formula, symmetry, system, functional, volume [Å3/atom], observed
trigonal O2 Ti1, No. 152, -, Buckingham (force field), 21.4, O2 Ti1 (P42/mnm): volume 10.39 Å³/atom (diffraction)
tetragonal Ba1 O9 Sn3 Sr2, No. 123, "ε_[110] = +1.6%, uniaxial", r²SCAN, 13.8, -
orthorhombic Ga1 In1 O4 Zn1, No. 74, -, MACE-MPA-0 (machine-learned potential), 12.0, -
HfZr3TiN5, Cm, -1.2% uniaxial strain along [001], PET-MAD-S 1.6 (machine-learned potential), 11.5, -
Fe4Co3Ni, Pmm2, -, SevenNet-l3i5 (machine-learned potential), 11.1, -
α-LiFeO2-type LiInO2, -, -, LDA, 10.5, -
filled skutterudite EuRu4P12, -, -, PBE+U, 15.6, -
alpha-LiAlO2, -, "(0001) biaxial strain, ε = +2%", SevenNet-0 (machine-learned potential), 8.6, unstrained LiAlO2 (P41212): volume 10.52 Å³/atom (diffraction)